Simulation summary

compound; symmetry; system; experiment; functional; volume [Å³/atom]
C3H6N2S; P21/c; at 0.5 GPa; C3H6N2S (P21/c) at ambient pressure: volume = 9.55 Å³/atom (120 K, diffraction); DFT (LDA); 8.2
Hg₄SeSnTe₄; Imm2, no. 44; -; -; optB88-vdW; 36.0
CNbTi; P3̄m1, no. 164; P3̄m1 site ordering, fraction of unlike pairs = 25%; -; DFT (PBEsol); 13.3
C₂CaO₆Zn; R3̄, no. 148; -; -; MACE-MPA-0 (machine-learned potential); 11.2
AgAlSe₂; Amm2, no. 38; -; AgAlSe2 (I-42d): volume = 23.83 Å³/atom (diffraction); PET-OMat-S (machine-learned potential); 25.9
Hg₂Mg₂Sr; I4/mmm, no. 139; -; -; DFT (r2SCAN); 26.3
MoNb₃W₄; P4/mmm, no. 123; -3% [110] uniaxial strain; -; DFT (r2SCAN); 16.4
Au₄Ba₂GaZn₃; P4̄m2, no. 115; +3% equibiaxial strain in (001); -; DFT (PBEsol); 22.4
GeMnSe₄; C2/m, no. 12; antiferromagnetic order between adjacent (110) planes; -; r2SCAN+rVV10; 22.2
FeMn; R3̄m, no. 166; -; -; DFT (PBEsol); 10.1
MoS₂; P6̄m2, no. 187; at 2 GPa; MoS2 (R3m) at ambient pressure: volume = 17.68 Å³/atom (diffraction); rev-vdW-DF2; 17.7
H₆LiMnTl₂; P3̄m1, no. 164; at 4 GPa; -; DFT (LDA); 9.5
InSbS2; R3m; +1.5% biaxial strain in the (0001) plane; -; r2SCAN+rVV10; 25.9
CS₂; Pbcn, no. 60; -; -; r2SCAN+D3(BJ); 26.4
Hf₅Zn₃; P4/mmm, no. 123; -3% equibiaxial strain in (001); -; DFT (r2SCAN); 18.7
GaN₄SbSi; R3, no. 146; -; -; PET-MAD-S 1.6 (machine-learned potential); 17.0